Computed values

With GW (G0W0 from r²SCAN), we obtain for triclinic BiCrS3 in P-1 a calculated maximum gap around the Fermi energy of 1.332 eV and a calculated E_gap (HOMO-LUMO) of 1.332 eV. Calculations on Si substituting for W in WO3 in P4/nmm (1 in 8) with sX-LDA (remark: doubtful) yield a calculated maximum gap around the Fermi energy of 1.065 eV. Experimentally, undoped WO3 (P21/c) has a band gap of 2.76 eV. With DFT (PBEsol), we obtain for a neutral Zn vacancy (site 6 of 7) in MgZn7O8 in Cm (32-atom cell) (remark: doubtful: the moment doesn't fit the electron count, so bands are partly filled on this k-mesh) a calculated maximum gap around the Fermi energy of 1.061 eV and a calculated E_gap (HOMO-LUMO) of 0.000 eV. Calculations on a neutral Sc vacancy (VSc) (site 1 of 2) in monoclinic Sc3PdAg3O8 in C2/m (30-atom supercell) with TPSSh (remark: doubtful: the moment doesn't fit the electron count, so bands are partly filled on this k-mesh) yield a calculated maximum gap around the Fermi energy of 0.618 eV, a calculated E_gap (HOMO-LUMO) of 0.000 eV, a net spin magnetic moment per cell of 1.499 μ_B and a maximum atom-resolved spin moment of 0.167 μ_B. With DD-PBE0, we obtain for chalcopyrite AgGaS2 a calculated maximum gap around the Fermi energy of 2.235 eV and a calculated E_gap (HOMO-LUMO) of 2.235 eV. As measured, AgGaS2 (I-42d) has a band gap of 2.56 eV. Calculations on a neutral Se vacancy (VSe) (site 3 of 6) in monoclinic Ag2In2SiSe6 in Cc (44-atom supercell) with HSE06 hybrid DFT yield a calculated maximum gap around the Fermi energy of 1.658 eV and a calculated E_gap (HOMO-LUMO) of 1.658 eV. Experimentally, undoped Ag2In2SiSe6 (Cc) has an optical gap of 1.68 eV (single crystal, 300 K, at fixed absorption level 300 cm-1, optical transmission). With r²SCAN+D4, we obtain for Si on the B site (SiB) in monoclinic HZn2BO4 in P21 (12.5% Si substitution) a calculated maximum gap around the Fermi energy of 1.748 eV and a calculated E_gap (HOMO-LUMO) of 1.332 eV. Experimentally, undoped HZn2BO4 (P21) has a band gap of 5.33 eV (powder, 295 K, diffuse reflectance). Calculations on Bi substituting for Sr in LiSrP in P-6m2 (1 in 8) with optPBE-vdW yield a calculated maximum gap around the Fermi energy of 0.278 eV and a calculated E_gap (HOMO-LUMO) of 0.000 eV. Calculations on a neutral Cl vacancy (VCl) (site 2 of 2) in orthorhombic K2TlCl3 in Immm (30-atom supercell) with HSE06 hybrid DFT yield a calculated maximum gap around the Fermi energy of 3.110 eV, a calculated E_gap (HOMO-LUMO) of 0.946 eV, a net spin magnetic moment per cell of 1 μ_B and a maximum atom-resolved spin moment of 0.146 μ_B. Calculations on monoclinic ordered Cs1.5Rb0.5AgBi in Pm with HISS+SOC yield a calculated maximum gap around the Fermi energy of 1.151 eV, a calculated E_gap (HOMO-LUMO) of 1.151 eV, an arithmetic mean of the Voigt and Reuss shear moduli of 5.37 GPa, an E_VRH of 14.19 GPa and a Poisson's ratio (Hill) of 0.320. Calculations on corundum-type In2O3 in R-3c with DFT-LDA yield a calculated maximum gap around the Fermi energy of 1.329 eV and a calculated E_gap (HOMO-LUMO) of 1.329 eV. When it is measured, the optical gap is 3.7 eV (corundum (α)). With revM11, we obtain for tetragonal Sr4GeS5 in I4 a calculated maximum gap around the Fermi energy of 7.951 eV and a calculated E_gap (HOMO-LUMO) of 7.951 eV. Calculations on tetragonal Na5LaW4O16 in I41/a with r2SCAN meta-GGA yield a calculated maximum gap around the Fermi energy of 5.244 eV and a calculated E_gap (HOMO-LUMO) of 5.244 eV. Calculations on monoclinic BaRh4SO7 in Cm (intermediate pair) with DFT (PBEsol) yield a calculated maximum gap around the Fermi energy of 0.844 eV and a calculated E_gap (HOMO-LUMO) of 0.000 eV. With DFT (PBEsol), we obtain for orthorhombic LaZrNO2 in Pnma a calculated maximum gap around the Fermi energy of 1.594 eV and a calculated E_gap (HOMO-LUMO) of 1.594 eV. Experimentally, it has a band gap of 2.8 eV. With DD-r²SCANH, we obtain for Se substituting for S (next to 1 Cu and 1 S) in CsCuS4 in P212121 (1 in 32) a calculated maximum gap around the Fermi energy of 3.180 eV and a calculated E_gap (HOMO-LUMO) of 3.180 eV. With HSE06 hybrid DFT, we obtain for rhombohedral BeZn4S3Te2 in R3m a calculated maximum gap around the Fermi energy of 1.430 eV and a calculated E_gap (HOMO-LUMO) of 1.430 eV. With RS-DDH, we obtain for Al substituting for Ga in Ga2Ti2O7 in P21/c (1 in 8) a calculated maximum gap around the Fermi energy of 6.069 eV and a calculated E_gap (HOMO-LUMO) of 6.069 eV. With r²SCAN0, we obtain for a neutral Se vacancy in RbFeSe2 in C2/c (32-atom cell) a calculated maximum gap around the Fermi energy of 3.121 eV, a calculated E_gap (HOMO-LUMO) of 3.121 eV, a net spin magnetic moment per cell of 0.000 μ_B and a maximum atom-resolved spin moment of 3.842 μ_B. With DFT (PBEsol), we obtain for a neutral O vacancy (next to 1 Ge and 2 Zr) in Zr2TiGeO8 in C2/m (36-atom cell) a calculated maximum gap around the Fermi energy of 2.061 eV and a calculated E_gap (HOMO-LUMO) of 2.061 eV. Calculations on α-NiMoO4 in C2/m with HISS yield a calculated maximum gap around the Fermi energy of 4.625 eV, a calculated E_gap (HOMO-LUMO) of 4.625 eV and a maximum atom-resolved spin moment of 1.758 μ_B. Measurements on it find an optical gap of 2.81 eV (powder, UV-Vis diffuse reflectance) and an ordered moment of 1.45 μB (for Ni, 1.5 K, neutron powder diffraction). With optPBE-vdW, we obtain for tetragonal Zr2N2O in I4/mmm a calculated maximum gap around the Fermi energy of 1.683 eV and a calculated E_gap (HOMO-LUMO) of 1.683 eV. With r²SCAN+rVV10, we obtain for S on the O site (SO) (next to 1 Fe) in orthorhombic K2NaFeO3 in Cmme (1/12 substitution) a calculated maximum gap around the Fermi energy of 2.345 eV and a calculated E_gap (HOMO-LUMO) of 2.345 eV. Calculations on Au substituting for Zn (site 3 of 3) in Ag2CdZn3Ga2S8 in P1 (1 in 6) with r2SCAN meta-GGA yield a calculated maximum gap around the Fermi energy of 1.592 eV and a calculated E_gap (HOMO-LUMO) of 0.000 eV.